First-principles data

* cubic AgLuCs2F6 (110) (No. 225), d_slab = 12.9 Å: HSE06 hybrid DFT calculated smallest direct gap 4.499 eV
* monoclinic ordered Sc2S2.5Se0.5 (010) (No. 12), d_slab = 5.5 Å: HSE06 hybrid DFT calculated smallest direct gap 1.514 eV
* trigonal Cd2RaSb2 (11-20) (No. 164), d_slab = 12.0 Å: HISS+SOC calculated smallest direct gap 0.947 eV
* NaAuC2 (P4/mmm), (110) surface, 7.9 Å film: r2SCAN meta-GGA calculated smallest direct gap 1.686 eV
* monoclinic Mg3Se2Te (No. 9): HISS calculated smallest direct gap 3.622 eV
* orthorhombic CdBaO2 (No. 62): HSE06 hybrid DFT calculated smallest direct gap 2.420 eV
* hexagonal LiCl (11-20) (No. 194), d_slab = 10.6 Å: HSE12s calculated smallest direct gap 7.512 eV; vs experiment: bulk LiCl (rock salt, Fm-3m): band gap = 9.4 eV (mostly low-temperature values)
* monoclinic SbAsO3 (No. 14), ultrathin sheet, number of layers: 3: HSE06+D3 calculated smallest direct gap 4.905 eV
* WSTe (Pmma), sheet, 1 layer: HSE12 calculated smallest direct gap 1.990 eV
* cubic CaSrSi (110) (No. 216), d_slab = 5.2 Å: HSE12s calculated smallest direct gap 0.808 eV
* monoclinic CuSe2Cl (No. 14), ultrathin sheet, number of layers: 3: PBEsol+D3 calculated smallest direct gap 0.828 eV; vs experiment: bulk CuSe2Cl (P21/c): band gap = 1.45 eV
* trigonal AlSrSiH (11-20) (No. 156), d_slab = 4.2 Å: r2SCAN+D3(BJ) calculated smallest direct gap 1.179 eV
* monoclinic AuSrSbTe3 (No. 11): HSE12 calculated smallest direct gap 1.036 eV
* RbLuO2 (P63/mmc), (11-20) surface, 8.5 Å film: r2SCAN meta-GGA calculated smallest direct gap 2.108 eV
* Rb2KAt3 (P-3m1), (11-20) surface, 7.8 Å film: rev-vdW-DF2 calculated smallest direct gap 2.376 eV
* monoclinic ordered In0.4Al0.6P0.6As0.4 (010) (No. 8), d_slab = 4.0 Å: SOGGA calculated smallest direct gap 2.023 eV
* wurtzite BP (10-10), d_slab = 8.3 Å: r2SCAN meta-GGA calculated smallest direct gap 1.988 eV; vs experiment: BP (F-43m): smallest direct gap = 4.25 eV (film, photo- and electroreflectance)
* trigonal ordered In0.25Al0.75As0.75Sb0.25 (No. 156): HSE06 hybrid DFT calculated smallest direct gap 1.069 eV
* monoclinic HgPb5Te6 (010) (No. 12), d_slab = 6.8 Å: HSE06 hybrid DFT calculated smallest direct gap 0.330 eV
* monoclinic Sn5PbSe6 (010) (No. 12), d_slab = 12.7 Å: HSE06 hybrid DFT calculated smallest direct gap 1.157 eV
* Hf2S3Se (P-3m1), sheet, 1 layer: HSE06+D3 calculated smallest direct gap 1.682 eV
* monoclinic Cs2TeO2F4 (010) (No. 12), d_slab = 9.4 Å: HSE12s calculated smallest direct gap 5.458 eV
* orthorhombic KH2N (No. 18): HSE06 hybrid DFT calculated smallest direct gap 3.769 eV
* Cd2HgTe3 (Imm2), (100) surface, 9.2 Å film: HSE12 calculated smallest direct gap 2.112 eV
* tetragonal HgBeS2 (No. 122): HSE06 hybrid DFT calculated smallest direct gap 2.570 eV
* AgBO2 (C2/c), (001) surface, 3.8 Å film: GW (G₀W₀@r2SCAN) calculated smallest direct gap 6.777 eV
* monoclinic ZrKSe2F (No. 11): GGA-PBEsol calculated smallest direct gap 1.040 eV
* In3Ga2Sb5 (I-4m2): HSE06 hybrid DFT calculated smallest direct gap 0.324 eV
* RbIO2F2 (Pca21): HSE06 hybrid DFT calculated smallest direct gap 5.992 eV
* orthorhombic Na3BrI2 (001) (No. 71), d_slab = 13.3 Å: TASK (remark: doubtful: the result may have an error that comes from the set-up or the analysis) calculated smallest direct gap 5.942 eV
* Cs5HBr4 (I4/mmm): r2SCAN meta-GGA calculated smallest direct gap 3.392 eV
* orthorhombic ordered Cd0.4Zn0.6S0.8Se0.2 (No. 44): HISS calculated smallest direct gap 2.746 eV